GaAlB2N4 in Amm2, +2% uniaxial strain along [100]; r2SCAN; volume 8.4 Å³/atom
4H-ZnS in P63mc, hexagonal; PET-OMat-S+D3(BJ) (machine-learned potential); volume 19.5 Å³/atom; vs experiment: volume 19.81 Å³/atom (4-layer polytype, diffraction)
Nb4HfC2N3 in R3m, rhombohedral; PBEsol; volume 10.9 Å³/atom
WNbSi4 in C2/m, monoclinic, -1.5% uniaxial deformation along [010]; PET-OMAD-S (machine-learned potential); volume 13.8 Å³/atom
CrAs in P63/mmc, hexagonal; PBE; volume 16.2 Å³/atom; vs experiment: CrAs (Pnma): volume 15.57 Å³/atom (diffraction)
CuGd3Si2 in Pnma, orthorhombic; PBE+U; volume 23.0 Å³/atom
GaIn3As4 in R3m, rhombohedral, biaxially strained by +0.8% in the (0001) plane; MACE-MPA-0 (machine-learned potential); volume 28.6 Å³/atom
LiSbS2 in R-3m, rhombohedral; r2SCAN+D3(BJ); volume 19.8 Å³/atom